First-principles data

| formula | space group | system | functional | remark | result | experiment |
|---|---|---|---|---|---|---|
| HfTa₂ | No. 189 | - | LDA (VWN) | - | DOS near EF (about ±0.2 eV) 1.491 states/eV per atom | - |
| W₈Hg | No. 139 | +1.2% [001] uniaxial strain | CHGNet 0.3.0 (machine-learned potential) | - | lowest zone-center optical phonon frequency (negative if imaginary) 49.65 1/cm | - |
| Ra2LaSbO6 | R-3 | on the lattice of Ra2LaBiO6 | PBEsol | without LO-TO splitting | maximum zone-center phonon frequency (no LO-TO splitting) 653 1/cm | - |
| Cu₃Ti | No. 225 | - | LDA | - | DOS near EF (about ±0.2 eV) 0.721 states/eV per atom; mean carrier speed at the Fermi energy 3.360 10⁵ m/s | - |
| AlB₂N₃ | No. 8 | -3% [100] uniaxial strain | vdW-DF-cx | - | E_strain 6.041 meV atom⁻¹; uniaxial stress (tension positive) -7.529 GPa | - |
| TaNb₂RuN₄ | No. 156 | - | r2SCAN | - | cell volume per atom 10.8 A^3/atom | - |
| Zr4Fe2Pt2Bi3Sb | C2 | - | r2SCAN | - | E_form -0.59 eV per atom | - |
| La₂GaSe | No. 166 | - | r2SCAN | - | E_form -1.39 eV per atom | - |
| CaIrGa₃ | No. 107 | same cell size and shape as CaIrSn₃ | r2SCAN+SOC | doubtful: a control may not isolate what it is meant to, or may not be quite as described | DOS near EF (about ±0.2 eV) 0.461 states/eV per atom | - |
| Cs₂RbNi₃H₉ | No. 166 | - | r2SCAN | - | lowest zone-center optical phonon frequency (negative if imaginary) -468.4 1/cm | - |
| Sr₂WMoO₈ | No. 82 | - | r2SCAN | - | direction-averaged hole mass mh (harmonic mean) 2.545 m₀; highest Γ-point phonon frequency of the simulation cell 933.6 1/cm | - |
| 3R-WS₂ | No. 160 | +2.4% [11̄00] uniaxial strain | rev-vdW-DF2 | - | calculated Eg 0.94 eV | unstrained WS2 (3R, R3m): optical gap 2.07 eV |
| Pb5HgSe4Te2 | P-6m2 | - | r2SCAN | - | E_form -0.40 eV per atom | - |
| BeTe | P42/mnm | at 4 GPa | r2SCAN | without LO-TO splitting | maximum zone-center phonon frequency (no LO-TO splitting) 538 1/cm | BeTe (F-43m): highest zone-centre phonon 461 cm⁻¹ (film, Raman scattering) |
| LaInSiSn | No. 47 | - | PET-OMAD-S (machine-learned potential) | without LO-TO splitting | maximum zone-center phonon frequency (no LO-TO splitting) 194 1/cm | - |
| GeS₂ | No. 122 | - | PET-OMat-S (machine-learned potential) | - | cell volume per atom 25.6 A^3/atom | volume 22.88 Å³/atom (diffraction) |